According to SCAN, In4Al2N3Sb3 (P3m1) (external pressure of 1 GPa) has a density of electronic states g(E) within roughly 0.4 eV on either side of the Fermi level of 0.337 states/eV per atom.

At the BEEF-vdW level, FeCu3Ni3 (R3m) (remark: doubtful: it includes the strain energy of another functional's geometry) shows a ΔEf of 0.06 eV atom⁻¹.

According to PBEsol+D3, RbK4CuBi2 (R-3m) has an electron effective mass of 0.13 m_e.

According to BEEF-vdW, Ga5NAs3Bi (R3m) has a V/N of 23.5 A^3/atom.

At the PBEsol0 level, tetragonal SrTiO3 (-1% equibiaxial strain in (001)) shows a calculated E_gap of 4.15 eV. In experiments on SrTiO3 (perovskite, I4/mcm), the band gap is 3.25 eV (single crystal, 8 K, time-gated photoluminescence).

According to r2SCAN, CdMoN2 (P63mc) has a reflectance at 589 nm of 37.64 %, a real part of the complex refractive index at 589 nm of 3.488, an optical constant k at λ = 589 nm of 1.494, a real part of the complex refractive index at 193 nm of 2.210 and an optical constant k at λ = 193 nm of 2.262.

According to PBEsol+DMFT, BaLaTi2O6 (P4/mmm) has a largest local d moment surviving at long times in the paramagnet of 0.187 Bohr magnetons, a largest instantaneous d-shell moment m_inst of 1.258 Bohr magnetons and a quasiparticle mass enhancement of 1.378.

At the r2SCAN level, RhCo4Ni (P3m1) shows a magnetic moment of 1.44 μB per atom.

At the BLYP level, PbSiOSe2 (P2_12_12_1) shows a calculated smallest valence-to-conduction band gap at the same k-point of 1.897 eV.

At the r2SCAN level, Bi4Sn3O12 (I4/mmm) (remark: doubtful: it includes the strain energy of another functional's geometry) shows a ΔEf of -1.49 eV atom⁻¹.

At the MACE-MPA-0 (machine-learned potential) level, Cu2TlAlSe4 (Ama2) shows a VRH shear modulus G of 16.60 GPa, a Young's modulus (Voigt–Reuss–Hill average) of 44.57 GPa, a maximum zone-centre vibrational frequency of the computational cell of 317.4 cm⁻¹, a total-energy difference E − E(ordered I-42m) of 26.13 meV/atom, a ν (Hill average) of 0.342 and a polycrystalline P-wave velocity of 3.475 km s⁻¹.

At the r2SCAN level, Ge4Si7C (P3m1) shows a V/N of 19.3 A^3/atom.